crystal & symmetry & system & method & remark & result & experiment \\
\hline
gallium scandium indium oxide Ga$_{2}$ScInO$_{6}$ & P1 & - & SevenNet-0 (machine-learned potential) & - & K$_{0}$ 130 GPa & - \\
Na$_{6}$SO$_{5}$ & P3 & - & r²SCAN & - & calculated electronic band gap 1.88 eV & - \\
Hf2ZrC3 & P-3m1 & (10-10) surface, 11.4 Å film & GGA-PBE & - & mean nearest-neighbour distance 2.223 Å; geometric slab thickness excluding atomic radii 10.07 Å; shortest nearest-neighbor distance 2.130 Å & - \\
Ti-Nb-Co compound TiNbCo$_{4}$ & F$\bar{4}$3m & neutral antisite Nb on the Co sublattice (Nb$_\text{Co}$), 24-atom cell & GGA-PBE & - & avg. 1NN radial relaxation around the defect (+ outward, − inward) 0.039 Å; maximum displacement of a host atom from its unrelaxed position 0.121 Å & - \\
FeGa$_{3}$ (iron trigallide) & P4$_{2}$/mnm & (001) facet, 16.4 Å film & GGA-PBE & doubtful & mean nearest-neighbour distance 2.403 Å; geometric slab thickness excluding atomic radii 16.25 Å; shortest nearest-neighbor distance 2.333 Å & - \\
TaNb2WC2 & P3m1 & neutral C vacancy (next to 3 Nb and 3 W), 24-atom cell, from the pure elements & GGA-PBE & - & formation energy E$_{f}$ 2.59 eV & - \\
half-Heusler LuNiSb & F-43m & neutral O interstitial, 24-atom cell, from the pure elements & r²SCAN & - & formation energy E$_{f}$ -1.48 eV & - \\
fluorite-type lanthanum dihydride & Fm$\bar{3}$m & neutral La vacancy (V$_\text{La}$), 48-atom cell & r²SCAN & - & avg. 1NN radial relaxation around the defect (+ outward, − inward) 0.306 Å; maximum displacement of a host atom from its unrelaxed position 0.306 Å & - \\
Ti$_{2}$C (dititanium carbide) & I4$_{1}$/amd & C-site O (O$_\text{C}$), 1 in 8 & GGA-PBEsol & - & DOS within ~0.4 eV of E$_{F}$ 0.573 states/eV per atom & - \\
ordered Hf$_{0.5}$Zr$_{0.5}$C & R$\bar{3}$m & (10$\bar{1}$0) facet, 4.7 Å film & GGA-PBEsol & - & DOS within ~0.2 eV of E$_{F}$ 0.865 states/eV per atom & - \\
W (tungsten) & - & - & GGA-PBE & - & cell volume per atom 16.1 Å³/atom & volume = 15.85 Å³/atom (298 K, diffraction) \\
SnSSe & C2/m & sheet, 1 layer & PBEsol+D3(BJ) & - & E$_{vac}$ − E$_{CBM}$ 5.26 eV & - \\
titanium palladium nickel silicide TiPdNi$_{2}$Si$_{4}$ & Pm & - & GGA-PBEsol & - & formation energy per atom -0.47 eV/atom & - \\
HfZrC & Pmn21 & - & DFT-LDA & - & DOS within ~0.2 eV of E$_{F}$ 0.676 states/eV per atom; modulus of rigidity (Hill average) 89.14 GPa; modulus of elasticity (Hill average) 229.9 GPa; VRH Poisson's ratio 0.289; longitudinal wave velocity of the polycrystalline aggregate 5.552 km/s; S-wave velocity of the polycrystalline material 3.023 km/s & - \\
InP (indium phosphide) & - & (110) facet, 4.2 Å film & r²SCAN & - & surface energy σ 0.59 J/m² & surface energy = 0.86 J/m² (single crystal, (110) face, indentation bend fracture) \\
Hf3ZrO8 & P1 & P substituting for O (site 8 of 8), 1 in 16 & HSEsol & - & calculated largest gap near E$_{F}$ 1.760 eV; calculated E$_{LUMO}$ − E$_{HOMO}$ 1.698 eV; total spin magnetic moment of the cell 1 Bohr magnetons; highest spin moment of any atom 0.385 Bohr magnetons & - \\